How well do first-principles methods describe chalcopyrite CuInTe2?

### Electron mass
| source | value | notes |
|---|---|---|
| r2SCAN+rVV10 | 0.065 m_e | calculated |
| DFT (r2SCAN) | 0.06 m_e | calculated |
| lab | 0.155 m_e | density-of-states, donor degeneracy factor 1/2 assumed, carrier concentration vs temperature |
| lab | 0.16 m_e | single crystal, density-of-states, from transport analysis, carrier concentration and mobility |

### Lattice constant c
| source | value | notes |
|---|---|---|
| optB88-vdW | 12.62 Å | calculated |
| hybrid DFT (HSE06) | 12.53 Å | calculated |
| DFT (r2SCAN) | 12.49 Å | calculated |
| PBE0 | 12.52 Å | calculated |
| HSE06+D3 | 12.31 Å | calculated |
| rev-vdW-DF2 | 12.55 Å | calculated |
| DFT-PBEsol | 12.39 Å | calculated |
| B3LYP | 12.77 Å | calculated |
| r2SCAN+rVV10 | 12.41 Å | calculated |
| AM05 | 12.43 Å | calculated |
| rVV10 | 12.7 Å | calculated |
| DFT-PBE | 12.64 Å | calculated |
| DFT (LDA) | 12.22 Å | calculated |
| SCAN | 12.38 Å | calculated |
| lab | 12.365 Å | chalcopyrite, 298 K |
| lab | 12.36 Å | - |
| lab | 12.44 Å | - |
| lab | 12.423 Å | polycrystal, powder XRD |

### Bulk modulus
| source | value | notes |
|---|---|---|
| MS2 | 50.7 GPa | calculated |
| PBE0 | 47 GPa | calculated |
| PBE+D3 | 49.3 GPa | calculated |
| DFT (r2SCAN) | 49 GPa | calculated |
| revPBE+D3 | 51.2 GPa | calculated |
| DFT-PBE | 42.8 GPa | calculated |
| DFT (LDA) | 56.1 GPa | calculated |
| AM05 | 47.9 GPa | calculated |
| hybrid DFT (HSE06) | 46.2 GPa | calculated |
| RPBE | 36.8 GPa | calculated |
| HSEsol | 52.3 GPa | calculated |
| optB86b-vdW | 46.2 GPa | calculated |
| DFT-PBEsol | 50.86 GPa | calculated |
| HSE06+D3 | 55 GPa | calculated |
| lab | 36 GPa | - |